Computed values

Formula  Space group  Case  Method  Remark  Result  observed
AgHfSi2  No. 129  -  GGA-PBEsol  -  B0 136 GPa  -
MoAs2  C2/m  -  GGA-PBEsol  -  average volume per atom 17 Å³/atom  MoAs2 (C2): volume 16.77 Å³/atom (diffraction)
Sn2Co2Ca  No. 139  -  RPA@r2SCAN  -  formation energy -0.2 eV atom⁻¹  -
ordered Ba0.5Sr0.5Cd  No. 160  -  GGA-PBEsol  without LO-TO splitting  ω_max(Γ) 132 cm⁻¹  -
KHfS2  R-3m  -  r²SCAN  -  stiffness matrix element C13 37.66 GPa; stiffness matrix element C33 111.6 GPa; stiffness matrix element C44 43.36 GPa; Poisson's ratio νH in the Hill approximation 0.236; vL (polycrystal) 4.737 km s⁻¹; speed of sound (shear waves, polycrystal) 2.783 km s⁻¹  -
ScAgSiSe4  No. 82  -  r²SCAN  -  B0 32 GPa  -
CoNi2Cu3Al6  Pm  +4.5% biaxial strain in the (001) plane, other dimensions held  r²SCAN  doubtful  elastic strain energy 49.07 meV atom⁻¹; average of the two in-plane principal stresses (tension taken as positive) 12.78 GPa  -
lanthanum tantalate  No. 61  -  HSE  -  maximum first-shell Ta–neighbour separation r_max 2.011 angstrom  -